Calculated properties

SOGGA gives In₃BN₄ (No. 166) (pressurized to 6 GPa) a volume per atom of 10.4 A^3/atom.

r²SCAN predicts that Zr2GeC MAX phase (P63/mmc) has a volume per atom of 16.6 A^3/atom.

EAM (force field) gives NiCo₁₀Fe (No. 25) (pressurized to 5 GPa) a volume per atom of 10.8 A^3/atom.

PET-OMat-S (machine-learned potential) predicts that NaRuFeP2 (F222) (F222 order) has a volume per atom of 14.8 A^3/atom.

rev-vdW-DF2 gives MoAg₂Br₆ (No. 148) (+0.5% [112̄0] uniaxial strain) a volume per atom of 27.0 A^3/atom.

CHGNet 0.3.0+D3(BJ) (machine-learned potential) gives dimorphite (As₄S₃) (No. 62) (pressurized to 1.5 GPa) (remark: doubtful: it relaxed to a cell whose proportions differ from the given one's by over 8%) a volume per atom of 20.2 A^3/atom. When As4S3 (Pnma) at ambient pressure is measured, the volume is 26.08 Å³/atom (diffraction).

PET-OMat-S (machine-learned potential) gives ScVTa2O8 (P2) (-3% biaxial strain in the (001) plane) a volume per atom of 11.3 A^3/atom.

SevenNet-l3i5 (machine-learned potential) predicts that T′-CuLa₂O₄ has a volume per atom of 14.6 A^3/atom. Experimentally, CuLa2O4 (Cmce) has a volume of 13.58 Å³/atom (diffraction).

PBEsol predicts that NiZr₃O (No. 63) ((010) plane strained biaxially by +1.5%) has a volume per atom of 15.9 A^3/atom.

WC predicts that SnGePb₈ (No. 44) has a volume per atom of 39.3 A^3/atom.

r²SCAN predicts that Zn₂Pb₂S₃Te (No. 38) (pressurized to 2 GPa) has a volume per atom of 26.6 A^3/atom.

r²SCAN gives Nd2CuO4 (I4/mmm) a volume per atom of 13.2 A^3/atom. In experiments on it, the volume is 13.45 Å³/atom (20 K, diffraction).

r2SCAN+D3(BJ) predicts that Sn₂S₃Se (No. 2) ((001) plane strained biaxially by -2.4%) has a volume per atom of 23.3 A^3/atom.

CHGNet 0.3.0 (machine-learned potential) predicts that Pt4CoCu3O8 (R-3m) has a volume per atom of 11.3 A^3/atom.

r²SCAN gives Cd2AuZn3 (R-3m) (+2% biaxial strain in the (0001) plane) a volume per atom of 17.6 A^3/atom.

HSE06 predicts that Ga2NP (Pmn21) has a volume per atom of 15.3 A^3/atom.

PBEsol predicts that CaKSbCl₆ (No. 149) has a volume per atom of 31.1 A^3/atom.

PET-MAD-S 1.6 (machine-learned potential) gives Sc₃Sb₂Te (No. 194) a volume per atom of 25.7 A^3/atom.

PBEsol gives Li3GdSb2 (P-3m1) a volume per atom of 20.9 A^3/atom.

PBEsol gives BiAg₄Ca₂Ba₂Sb₃ (No. 8) a volume per atom of 27.4 A^3/atom.

PET-OMat-S (machine-learned potential) gives Pd₃Ba₂O₅ (No. 65) a volume per atom of 16.6 A^3/atom.

r²SCAN predicts that NbGd₃O₇ (No. 20) (pressurized to 10 GPa) has a volume per atom of 12.9 A^3/atom.

PBEsol predicts that Bi2O3 (P31c) (-1.2% biaxial strain in the (0001) plane) has a volume per atom of 15.0 A^3/atom. Experimentally, unstrained Bi2O3 (P-421c) has a volume of 16.91 Å³/atom (diffraction).

MACE-MPA-0 (machine-learned potential) gives A15 IrTi₃ (+2.25% [110] uniaxial strain) a volume per atom of 15.5 A^3/atom. Experimentally, unstrained IrTi3 (Pm-3n) has a volume of 15.64 Å³/atom (diffraction).

vdW-DF-cx predicts that FeLa₂Ba (No. 166) has a volume per atom of 32.8 A^3/atom.

PET-OMat-S+D3(BJ) (machine-learned potential) predicts that Al₂TeSe (No. 156) has a volume per atom of 27.3 A^3/atom.

MS0 predicts that NiAs-type ScTe has a volume per atom of 25.7 A^3/atom.

PBEsol predicts that Ga₂MnV₃C₂ (No. 164) (P3̄m1 configuration, 0% heteroatomic pairs) has a volume per atom of 11.5 A^3/atom.

r²SCAN gives Rh21PdPt2 (Immm) a volume per atom of 13.9 A^3/atom.

r²SCAN gives Hf3NbO8 (Cmmm) a volume per atom of 10.7 A^3/atom.

SevenNet-l3i5 (machine-learned potential) predicts that Ga₄InAs₄Sb (No. 8) has a volume per atom of 26.0 A^3/atom.

HSE06 gives Pd₂Li (No. 227) a volume per atom of 16.6 A^3/atom.